{"compound": "SnGeO4", "space_group": "P-421m", "method": "MS2", "calculated E_g^dir [eV]": 1.030}
{"compound": "rhombohedral Al1 B1 N2", "space_group": "R3m", "system": "(11-20) surface plane, 5.7 Å thick layer", "method": "HSE06@PBE", "calculated E_g^dir [eV]": 4.149}
{"compound": "trigonal As2 Ga3 In1 Sb2", "space_group": "P3m1", "system": "(11-20) surface plane, 10.7 Å thick layer", "method": "r2SCAN", "calculated E_g^dir [eV]": 0.890}
{"compound": "pseudobrookite-type magnesium dititanate", "system": "(001) surface plane, 10.1 Å thick layer", "method": "RPBE", "calculated E_g^dir [eV]": 2.468, "experiment": "bulk MgTi2O5 (pseudobrookite, Cmcm): band gap = 3.4 eV"}
{"compound": "β-stannous fluoride", "space_group": "P2_12_12_1", "method": "PBEsol", "calculated E_g^dir [eV]": 3.688}
{"compound": "tetragonal TlInTe2", "space_group": "I4/mcm", "system": "(101) surface, 10.9 Å film", "method": "LDA", "calculated E_g^dir [eV]": 1.061}
{"compound": "w-boron nitride", "system": "(11-20) surface plane, 6.4 Å thick layer", "method": "HSE06@PBE", "calculated E_g^dir [eV]": 5.522, "experiment": "BN (hexagonal (h-BN), P63/mmc): smallest direct gap = 6.45 eV (film, doped, 300 K, photocurrent excitation spectroscopy)"}
{"compound": "orthorhombic zinc germanium nitride", "space_group": "Pna2_1", "system": "(100) surface plane, 13.6 Å thick layer", "method": "revPBE+D3(BJ)", "calculated E_g^dir [eV]": 1.088, "experiment": "bulk ZnGeN2 (beta-NaFeO2-type orthorhombic, Pna21): band gap = 3.4 eV (powder, UV-vis diffuse reflectance)"}
{"compound": "monoclinic zirconia", "space_group": "P2_1/c", "system": "(010) surface plane, 10.4 Å thick layer", "method": "PBE0@PBE", "calculated E_g^dir [eV]": 4.133, "experiment": "bulk ZrO2 (monoclinic, P21/c): smallest direct gap = 5.3 eV (electron energy loss spectroscopy)"}
{"compound": "monoclinic Cl2 Hf1 P2 Zr1", "space_group": "Pm", "system": "sheet, 2 ML", "method": "HSE06@PBE", "calculated E_g^dir [eV]": 2.001}
{"compound": "CdZnS2", "space_group": "P3m1", "system": "(11-20) surface, 5.9 Å film", "method": "PBE0@PBE", "calculated E_g^dir [eV]": 4.077}
{"compound": "Sn2SeTe", "space_group": "R-3m", "system": "(11-20) surface, 4.3 Å film", "method": "PBE", "calculated E_g^dir [eV]": 1.168}
{"compound": "zinc-blende SiGe", "space_group": "F-43m", "system": "(110) surface, 11.9 Å film, hydrogen-capped", "method": "HSE06@PBE", "calculated E_g^dir [eV]": 1.604}
{"compound": "rhombohedral Sb2 Sn1 Te4", "space_group": "R-3m", "system": "sheet, 2 ML", "method": "rVV10", "calculated E_g^dir [eV]": 0.356}
{"compound": "diamond cubic silicon", "space_group": "Fd-3m", "system": "(111) surface plane, 12.6 Å slab, dangling bonds saturated with H", "method": "HSE06@PBE", "calculated E_g^dir [eV]": 2.451, "experiment": "bulk Si (Fd-3m): smallest direct gap = 3.4 eV (298 K, at Γ)"}
{"compound": "In2GaP3", "space_group": "Imm2", "system": "(010) surface, 18.2 Å film", "method": "HSE06@PBE", "calculated E_g^dir [eV]": 1.818}